DFT results

## GaCsS2 (space group C2), on the lattice of CsGaSe2
hybrid DFT (HSE06) results
calculated band gap: 3.83 eV

## VCa3O4 (space group Cmmm)
PBEsol+DMFT results
remark: not the ground state
calculated band gap: 3.31 eV

## PtZr2S3Te3 (space group Cm)
HISS results
calculated band gap: 0.78 eV

## VZr3Ti2N6 (space group P-3m1), on the lattice of HfZr3Ti2N6
N12 results
calculated band gap: 0.00 eV

## SnPt5Sb (space group P4/mmm)
vdW-DF3-opt1 results
calculated band gap: 0.00 eV

## NaCl-type CdS, +1% uniaxial strain along [110]
DFT (r2SCAN) results
calculated band gap: 0.69 eV
experiment: unstrained CdS (P63mc): band gap = 2.41 eV

## ordered Mg0.5Cd0.5Se0.5Te0.25S0.25 (space group P1)
LC-ωPBE results
calculated band gap: 7.02 eV

## GaGe2Bi (space group I-42d), on the lattice of GaGe2Sb
HSE12 results
calculated band gap: 0.00 eV

## ordered Mg0.5Zn0.5Se (space group P-4m2), 2 + 2 superlattice
hybrid DFT (HSE06) results
calculated band gap: 2.93 eV

## Cu2SiSe3 (space group Cmc2_1)
BLYP results
calculated band gap: 0.57 eV

## MgScTi (space group P3m1), on the lattice of MgScZr
PBEsol+DMFT results
calculated band gap: 0.00 eV

## GaCl3 (space group P-1), at 1.5 GPa
HSE06+D3 results
calculated band gap: 5.45 eV

## Zr4V4SiGe3 (space group I4mm)
hybrid DFT (HSE06) results
calculated band gap: 0.00 eV

## In2CdGeAs4 (space group I-42m)
DFT (LDA) results
calculated band gap: 0.00 eV

## α-cristobalite GeO2 (space group P41212), +2% biaxial strain in the (110) plane
DFT-PBEsol results
calculated band gap: 3.38 eV
experiment: unstrained GeO2 (rutile, P42/mnm): band gap = 4.68 eV (10 K, optical absorption)

## Mo2WRu3Ni6 (space group C2/m), -2.4% biaxial strain in the (001) plane
HISS results
calculated band gap: 0.00 eV